Compound	Symmetry	Case	Theory	Remark	Result	experiment
O$_{7}$Te$_{2}$Y$_{2}$	P2/c	-	DFT-r2SCAN	-	shear elastic modulus 39 GPa; E-modulus 99 GPa	-
Ga2AlN3	Cmc21	(100) surface	r²SCAN+rVV10	-	surface formation energy 2.2 J m-2	-
Ce$_{4}$IrO$_{9}$	Fmmm	-	DFT-r2SCAN	-	density ρ 7.97 g/cc; E$_{coh}$ 6.67 eV atom⁻¹; density of states at the Fermi level 0.189 per eV per atom	-
(2 0 3) Li$_{6}$MgTe$_{4}$ surface	P$\bar{4}$m2	-	DFT-r2SCAN	-	surface formation energy 0.3 J m-2	-
AlH$_{3}$Mo$_{3}$N$_{8}$OSi$_{2}$	P3m1	-	r²SCAN+D4	-	shear elastic modulus 54 GPa; E-modulus 139 GPa	-
(0 1 0) RhSm$_{4}$Sn$_{4}$ surface	Pnma	-	DFT-r2SCAN	-	WF 3.6 eV	-
Zr3GaN	Cmcm	neutral N vacancy, N-rich	DFT-r2SCAN	-	formation energy E$_{f}$ 4.9 eV	-
Ba2ScInTe5	Cmc21	-	r²SCAN+rVV10	-	net spin moment 0.0 μ_B/atom	-
Au$_{3}$N$_{2}$Ta$_{6}$	P6$_{3}$/mcm	-	DFT-r2SCAN	-	shear elastic modulus 82 GPa; E-modulus 221 GPa	-
Ca$_{2}$Ir$_{3}$Ni$_{3}$Sr	C2/m	-	DFT-r2SCAN	-	net spin moment 0.0 μ_B/atom	-
MoNaO$_{6}$ScSr	Pc	-	DFT-r2SCAN	-	heat of formation -2.8 eV atom⁻¹	-
In2Se3	Cm	no spin	r²SCAN+rVV10	-	atomic volume 28 Å³ per atom	In2Se3 (R-3m): volume = 27.85 Å³/atom (diffraction)
(10$\bar{1}$1) RbS$_{2}$Tb surface	R$\bar{3}$m	-	DFT-r2SCAN	-	surface formation energy 0.6 J m-2	-
GeO$_{4}$Zn$_{2}$	R$\bar{3}$	-	DFT-HSE06	-	calculated minimum direct energy gap 4.06 eV	band gap = 4.6 eV (willemite)
SiZr	Cmcm	-	DFT-r2SCAN	-	Wulff-shape surface energy Σγ_hkl A$_{hkl}$/ΣA_hkl 1.17 J m-2; area fraction of the dominant facet family in the Wulff shape 66 %; Wulff shape flatness 1.18; crystal elongation from the Wulff construction 1.02; sphericity of the equilibrium crystal shape 0.83; formation energy at a particle size of 5 nm -0.603 eV atom⁻¹	-
SrAg7FeV7F48	C2/m	-	DFT-r2SCAN	the magnetic order is undecided	maximum magnetic moment on an individual atom 3.34 μB; volume magnetization μ$_{0M}$ 0.05 T; E(lowest non-FM order) − E(FM) 0.0 meV per magnetic atom	-
(1 1 1) Al$_{2}$Ir$_{4}$Nb$_{3}$Sb$_{3}$ surface	P$\bar{4}$3m	-	r²SCAN+rVV10	-	surface formation energy 2.0 J m-2	-
O$_{12}$Sc$_{6}$W	R$\bar{3}$	-	r²SCAN+rVV10	-	density ρ 5.02 g/cc; signed distance to the hull of all other phases (positive above) -15 meV atom⁻¹; E$_{coh}$ 7.19 eV atom⁻¹	-
Sm2Pt2O7	Fd-3m	Ca on Sm's site	r²SCAN, against HSE06's band edges	with a trapped carrier that spread in a larger cell; 4f levels left out	acceptor charge transition level referenced to the VBM 0.30 eV; energy separation between the deepest defect level and the nearest band edge 0.30 eV	-
(2 1 1) Ga$_{6}$La$_{4}$O$_{15}$ surface	Ima2	-	DFT-r2SCAN	perhaps lowered by a distortion	surface formation energy 1.3 J m-2	-
Al$_{5}$O$_{12}$Sc$_{3}$	Ia$\bar{3}$d	-	DFT-r2SCAN	-	calculated minimum direct energy gap 4.55 eV	-
cubic O$_{3}$SrZr	-	-	DFT-r2SCAN	-	shear elastic modulus 98 GPa; E-modulus 245 GPa	O3SrZr (perovskite, Pnma): Young's modulus = 169.5 GPa (ceramic, pressureless sintered, nanoindentation)
Lu2ScSiC	Cmcm	-	DFT-r2SCAN	-	density ρ 7.54 g/cc; E$_{coh}$ 5.65 eV atom⁻¹; density of states at the Fermi level 0.391 per eV per atom	-
AlAuS$_{2}$	R$\bar{3}$m	-	r²SCAN+rVV10	-	heat of formation -0.8 eV atom⁻¹	-
AlCu$_{3}$	I4/mmm	no spin	DFT-r2SCAN	-	atomic volume 12 Å³ per atom	-
(0 1 0) Cu$_{3}$La$_{2}$O$_{6}$ surface	Cmmm	-	r²SCAN+U+rVV10	-	surface formation energy 0.6 J m-2	-
CsPd$_{3}$RhTe$_{2}$	Amm2	-	DFT-r2SCAN	-	heat of formation -0.4 eV atom⁻¹	-
CN$_{5}$Th$_{3}$Zr$_{3}$	Cm	-	DFT-r2SCAN	98% if the elements aren't told apart	area fraction of the dominant facet family in the Wulff shape 65 %	-
YWN3	Iba2	-	DFT-r2SCAN	-	heat of formation -1.2 eV atom⁻¹	-
Ca2SnO4	Pbam	-	HSEsol	-	atomic volume 13 Å³ per atom	volume = 13.02 Å³/atom (diffraction)
MoAlSi	P3212	-	DFT-r2SCAN	-	compression modulus 190 GPa	-
Ni$_{4}$Rh	I4/m	-	DFT-r2SCAN	-	heat of formation 0.0 eV atom⁻¹	-